First-principles data

Sr2FeTaO6 (#123), [100] axis strained uniaxially by +0.8%
functional: DFT (r2SCAN)
cell parameter along the c axis: 8.081 Å
crystallographic density Dx: 6.609 g/cm3
average nearest-neighbor distance ⟨dNN⟩: 2.109 Å
min. O–1NN distance: 1.954 Å
longest center-to-vertex distance in the O coordination polyhedron: 2.086 Å
average transverse strain: -0.193 %

Cd4ZnSe4Te (#160), [0001] axis strained uniaxially by +2%
functional: DFT (PBE)
cell parameter along the c axis: 54.95 Å
crystallographic density Dx: 5.304 g/cm3
average nearest-neighbor distance ⟨dNN⟩: 2.654 Å
min. Cd–1NN distance: 2.686 Å
longest center-to-vertex distance in the Cd coordination polyhedron: 2.877 Å
average transverse strain: -0.585 %

MgCo6Ge6 (P6/mmm), -0.5% biaxial strain in the (10-10) plane
functional: DFT (PBEsol)
cell parameter along the c axis: 7.586 Å
crystallographic density Dx: 8.264 g/cm3
average nearest-neighbor distance ⟨dNN⟩: 2.407 Å
min. Ge–1NN distance: 2.379 Å
longest center-to-vertex distance in the Ge coordination polyhedron: 2.586 Å
out-of-plane strain ε⊥ for the (10-10) orientation: 0.318 %
observed: unstrained MgCo6Ge6 (P6/mmm): a = 5.071, c = 7.745 Å (diffraction)

MnFe4Pd2Ni3 (#99), [100] axis strained uniaxially by +0.75%
functional: DFT (PBE)
cell parameter along the c axis: 17.85 Å
crystallographic density Dx: 8.789 g/cm3
average nearest-neighbor distance ⟨dNN⟩: 2.560 Å
min. Fe–1NN distance: 2.510 Å
longest center-to-vertex distance in the Fe coordination polyhedron: 2.690 Å
average transverse strain: -0.212 %